First-principles data

## K$_2$PdH$_2$ [Fdd2, no. 43], gap: HSE06, wavelength: 589, thickness: 500
an independent-particle absorption spectrum (r²SCAN, shifted to HSE06's gap) results
calculated height of the onset of absorption above the band gap: 0.11 eV
refractive index at 589 nm: 2.37
birefringence at 589 nm: 0.780

## Sr$_3$PbS$_4$ [I4/mmm, no. 139]
r²SCAN results
electron effective mass: 0.28 electron masses

## TaOCl2 [C2/m]
r²SCAN results
density: 5.27 g/cm³
energy above competing phases: 3 meV/atom
cohesive energy: 5.46 eV/atom

## TiWB4 [Immm]
r²SCAN results
density: 8.89 g/cm³
cohesive energy: 6.89 eV/atom
states at Fermi level: 0.30 per eV per atom

## CuAu$_2$ [I4/mmm, no. 139]
PBEsol results
resistivity at 300 K of a square wire 8 nm wide: 12.4 μΩ cm

## Ge(SeO$_3$)$_2$ [P2$_1$/c, no. 14]
r²SCAN results
magnetic moment: 0.00 μB per atom

## CsPO$_2$S [P2$_1$/c, no. 14]
r²SCAN+rVV10 results
highest vibration at Γ, without the longitudinal shift: 1201 cm⁻¹
scattering efficiency of the strongest Raman line between 120 and 400 cm⁻¹: 31.9 10⁻⁹ per cm and steradian
scattering efficiency of all the Raman lines between 120 and 400 cm⁻¹, longitudinal ones aside: 123.0 10⁻⁹ per cm and steradian
share of the strongest Raman line between 120 and 400 cm⁻¹ in the spectrum's area: 10 %

## Ba$_3$Au$_2$O$_6$ [Pmmm, no. 47]
r²SCAN results
density: 7.47 g/cm³
cohesive energy: 4.56 eV/atom

## KZnP [P63/mmc]
HSE06 results
formation energy: -0.53 eV per atom

## BeICl [Cmmm, no. 65], temperature: 300, bands: hse06, carriers: holes, doping: 19
AMSET (r²SCAN's bands fitted to HSE06's, with spin-orbit coupling) results
Seebeck coefficient with 10¹⁹ holes per cm³ at 300 K by AMSET: 376 μV/K
peak power factor with holes at 300 K by AMSET: 4.7 μW/(cm K²)
peak power factor with holes at 300 K by AMSET along the best axis: 9.6 μW/(cm K²)
ratio of the best axis's peak power factor with holes at 300 K by AMSET to the worst axis's at that doping: 33.1
peak figure of merit with holes at 300 K for an assumed lattice: 0.13

## Mg5HgIn3Al [P4mm]
r²SCAN results
plasmonic quality −ε1/ε2 at 800 nm: 1.17
reflectance at 800 nm: 77 %
transmittance of daylight through a film 10 nm thick: 14 %

## LuPdAs [P$\bar{6}$2m, no. 189]
a learned potential, Reuss's bound at 300 K, on a structure that the potential relaxed and DFT didn't results
Reuss bulk modulus at 300 K by a learned potential: 119 GPa

## KYHgTe$_3$ [Cmcm, no. 63], gap: own, wavelength: 2000, thickness: 500
r²SCAN+rVV10 results
calculated height of the onset of absorption above the band gap: 0.26 eV
calculated Kane energy of the transition across the least direct gap: 1.04 eV
spread of the onset of absorption between polarisations: 0.21 eV
absorption coefficient at 2000 nm: 0.00 per μm
limiting solar efficiency of a film 500 nm thick: 26.8 %
refractive index at 2000 nm: 2.90

## Ag$_3$SeI [Cc, no. 9]
PBE results
magnetic moment: 0.00 μB per atom

## CoP$_3$ skutterudite
r²SCAN results
magnetic moment: 0.00 μB per atom

## GaGeSiAs [R3m, no. 160]
r²SCAN results
remark: without LO-TO splitting
highest zone-center phonon: 401 cm⁻¹

## Ti4CoGa5 [P4/mmm]
r²SCAN results
calculated band gap: 0.00 eV

## Ba$_2$BiScO$_6$ [Fm$\bar{3}$m, no. 225]
HSE06 results
calculated least direct gap: 3.49 eV

## AlSbO$_4$ [I4$_1$md, no. 109], pair: Al Sb
a learned potential, in random cells that it relaxed and DFT didn't results
ordering energy by a learned potential, in cells that it relaxed and DFT didn't: 86 meV per atom

## LiBeSb [F$\bar{4}$3m, no. 216]
HSE06 results
electronic permittivity: 11.19
lowest optical vibration at Γ: 295 cm⁻¹
highest vibration at Γ, with the longitudinal shift: 469 cm⁻¹

## NaHoGeO$_4$ [Pnma, no. 62]
Boltzmann equation in r²SCAN results
share of the lattice thermal conductivity that is tunnelling between modes at 300 K by the Boltzmann equation in r2SCAN: 6 %
mean lattice thermal conductivity at 300 K by the Boltzmann equation in r2SCAN: 4.61 W/(m K)
ratio of the lattice thermal conductivity in r2SCAN at 300 K in the best direction to that in the worst: 1.6
lattice thermal conductivity in r2SCAN at 300 K in the worst direction: 3.68 W/(m K)
mean width of the phonons, as a share of their frequency, in r2SCAN at 300 K: 2.1 %

## La$_3$InS$_6$ [Pnn2, no. 34]
r²SCAN results
volume: 24.4 Å³ per atom
measured: La3InS6 (P21212): volume = 24.05 Å³/atom (diffraction)

## ScSbO4 [Cmmm], temperature: 300
r²SCAN results
lattice thermal conductivity in its best direction at 300 K by the Boltzmann equation in r2SCAN: 52.66 W/(m K)
lattice thermal conductivity in its worst direction at 300 K by the Boltzmann equation in r2SCAN: 19.94 W/(m K)
ratio of the best direction's lattice thermal conductivity to the worst's at 300 K by the Boltzmann equation in r2SCAN: 2.64
mean lattice thermal conductivity with one isotope of each element at 300 K by the Boltzmann equation in r2SCAN: 34.51 W/(m K)
mean width of the phonons, as a share of their frequency, at 300 K by the Boltzmann equation in r2SCAN: 0.9 %
share of the lattice thermal conductivity that is tunnelling between modes at 300 K by the Boltzmann equation in r2SCAN: 1 %

## Na4Zr2Si3O12 [R-3c]
r²SCAN results
remark: without LO-TO splitting
highest zone-center phonon: 1079 cm⁻¹